Calculations on rhombohedral Ca2NaKBr6 in No. 146 (on the lattice of KNaSr2Br6) with DFT-HSE06 yield an average nearest-neighbor distance ⟨d_NN⟩ of 3.013 Å and a mean distance between the calcium site and the 6 closest atoms of 2.981 Å. Calculations on tetragonal Ag2MgGeS4 in No. 121 with DFT-PBEsol yield a c13 of 57.26 GPa, a c33 of 80.71 GPa, a c44 of 23.67 GPa, a Voigt-Reuss-Hill Poisson ratio ν_VRH of 0.379, a v_L (polycrystal) of 4.572 km s⁻¹ and a transverse sound velocity v_t of the polycrystalline aggregate of 2.020 km s⁻¹. With SOGGA, we obtain for tetragonal SnWTiHf in No. 99 a volume of 18 Å3/atom. With DFT-r2SCAN, we obtain for monoclinic PtPdSr2As2 in No. 7 a density of 7.447 g/cm³, an average nearest-neighbor distance ⟨d_NN⟩ of 2.748 Å, a lattice parameter along the a axis of 6.104 Å, a length of lattice vector b of 6.105 Å, a unit cell dimension c of 8.094 Å and a lattice parameter β (conventional cell) of 112.1 °. With vdW-DF3-opt1, we obtain for monoclinic AuV in No. 10 a calculated band-gap energy of 0.0 eV. Calculations on D03 Fe3Ge with DFT-PBEsol yield an average DOS within approximately ±0.2 eV of the Fermi level of 0.760 states/eV per atom, a Fermi-surface average of v_F of 2.700 10⁵ m/s, a spin polarisation near the Fermi level of -19.05 % and a largest local spin magnetic moment μ_spin of 2.564 Bohr magnetons. In experiments on Fe3Ge (Pm-3m), the ordered moment is 2.2 μB (for Fe, by magnetisation measurements). Calculations on 4H-SiC in P63mc with PBEsol on HSE06 bands + SOC yield a hole drift mobility μ_p (⊥ c, T = 300 K) of 129.2 cm² V⁻¹ s⁻¹, a μ_h (∥ c, 300 K) of 124.2 cm² V⁻¹ s⁻¹, a hole mobility at 300 K averaged over directions in the strained plane of 126.7 cm² V⁻¹ s⁻¹ and a mobility of holes along the normal to the strained plane at T = 300 K of 129.2 cm² V⁻¹ s⁻¹. As measured, it has a hole mobility of 120 cm²/(V s) (4H, in the basal plane, 298 K), a hole mobility of 120 cm²/(V s) (4H, along c, 298 K) and a hole mobility of 115 cm²/(V s) (4H). Calculations on MnMoS4 in P2/m with rVV10 (remark: doubtful) yield a net magnetic moment μ of 0.2 Bohr magnetons per atom.